First-principles data

According to PBE, α-germanium (001) (5.7 Å film with H-terminated surfaces) has a calculated band gap E_g of 1.85 eV.

At the r2SCAN level, the (10-10) surface of wurtzite GaN [P63mc] (11.0 Å film) shows a calculated minimum direct band gap of 1.996 eV. Experiment gives bulk GaN (P63mc) a band gap of 3.4 eV (bulk).

According to PBE, the (11-20) face of nickel indium antimonide Ni4InSb [P-6m2, hexagonal] (thickness t = 4.3 Å) has a surface formation energy of 0.95 J/m^2.

According to HSE06, a free-standing 2D crystal of tin cadmium oxide SnCdO2 has a calculated band gap E_g of 2.38 eV.

At the PBE level, Nb substituting for W in WMoSi4 [P4/mmm] (1 in 4) shows a lattice constant a of 3.229 angstrom, a lattice constant c of 7.917 angstrom, an average distance from the dopant site to its 10 nearest neighbors of 2.648 angstrom and a relative change in mean atomic volume of 0.918 %.

At the PBE level, In2GaPAs2 [Imm2] shows an E_f of -0.26 eV/atom.

According to LDA, a free-standing 2D crystal of Sb4TeS5 has a calculated band gap E_g of 0.76 eV.

At the LDA level, L10 NiFe shows a density of states within about 0.4 eV of the Fermi energy of 0.729 states/eV per atom, a spin polarization near the Fermi level of -35.30 % and a highest spin moment of any atom of 2.648 μ_B. In the lab, NiFe (alloy, Fm-3m) shows an ordered moment of 2.6 μB (for Fe, neutron diffuse scattering).

At the PBE level, the (110) face of SrMg intermetallic [Pm-3m, cubic] (thickness t = 17.8 Å) shows a work function Φ of 2.81 eV.

At the r2SCAN+D3(BJ) level, silver carbonate (Ag2CO3) [P21/m, monoclinic] shows a volume per atom of 12.2 Å3/atom. When it is measured, the volume is 12.57 Å³/atom (diffraction).

At the MACE-MPA-0 (machine-learned potential) level, Fe2CoPd intermetallic [P4/mmm, tetragonal] shows a volume per atom of 12.9 Å3/atom.

According to LDA, the (11-20) face of tungsten molybdenum nitride WMoN2 [P63/mmc, hexagonal] (thickness t = 4.2 Å) has a work function Φ of 4.40 eV.

According to PBEsol, Fe3Cu3Al2 [R-3m] has a lattice constant a of 4.070 angstrom and a lattice constant c of 19.77 angstrom.

At the LDA level, NaLiTaNbO6 [R3] shows an E_f of -2.92 eV/atom.

According to revPBE+D3(BJ), the (100) surface of InBAlAs3 [Imm2] (7.6 Å film) has a work function Φ of 4.39 eV.

According to r2SCAN, the hafnium titanium niobium nitride Hf2Ti2NbN5 [R3m, rhombohedral] has an E_f of -1.75 eV/atom.

At the PBE+D3 level, Ge substituting for Ga in Al3GaSb2As2 [Fmm2] (1 in 4) (remark: doubtful: it includes the strain energy of another functional's geometry) shows a substitutional energy of 0.98 eV.

At the r2SCAN level, a free-standing 2D crystal of tantalum disulfide (TaS2) shows a work function Φ of 6.03 eV.

At the r2SCAN level, the (10-10) face of chromium(III) fluoride (CrF3) [R-3c, rhombohedral] (thickness t = 5.7 Å) shows a CBM depth below vacuum of 5.72 eV.

According to PBE, Ge_Sb (next to 1 Al and 3 Ga) in gallium aluminum antimonide GaAlSb2 [R3m, rhombohedral] (1/32 substitution) has a lattice constant a of 4.387 angstrom, a lattice constant c of 21.50 angstrom, an average distance from the dopant site to its 4 nearest neighbors of 2.503 angstrom and a relative change in mean atomic volume of -0.698 %.

According to PBE, SnSi4CGe4 [Imm2] has a polycrystalline shear wave velocity of 3.423 km s⁻¹ and an elastic Debye temperature θ_D of 411.7 K.

At the PBEsol level, Mg_Sc (site 1 of 2) in scandium indium aluminum oxide Sc2InAlO6 [R3, rhombohedral] (1/8 substitution) shows a calculated maximum bandgap in the neighbourhood of the Fermi energy of 3.822 eV and a calculated HOMO-LUMO energy gap ΔE_HL of 0.000 eV.

At the PBE level, neutral V_Hf in HfZr intermetallic [P-6m2, hexagonal] (36-site supercell) shows an average outward breathing displacement of the defect's nearest neighbours of -0.008 angstrom and a displacement d_max of the most displaced host atom of 0.030 angstrom.

According to PBE, the (010) face of NbW2Mo2 intermetallic [Fmmm, orthorhombic] (thickness t = 4.5 Å) has a work function Φ of 4.44 eV.